Calculated properties

[PBE+D3] trigonal Se (space group P3_221, No. 154): volume = 26 Å³/atom [lab value: volume 27.26 Å³/atom (diffraction)]
[PBEsol] Ba2ZrPbO6 (space group P4/mmm, No. 123): volume = 15 Å³/atom